* Sc5In2N7 in I4/mmm, at 3 GPa: r²SCAN+rVV10 computed E_gap 0.53 eV
* PbHfO₂S in No. 25, at 8 GPa: HSE06@PBE computed E_gap 1.83 eV
* LaH₂F in No. 191, +2% uniaxial strain along [11-20]: HSE06@PBE computed E_gap 3.09 eV
* IrTe2 in C2/m: DFT (r2SCAN) computed E_gap 0.00 eV [experimental value: band gap 0 eV (a metal, no gap)]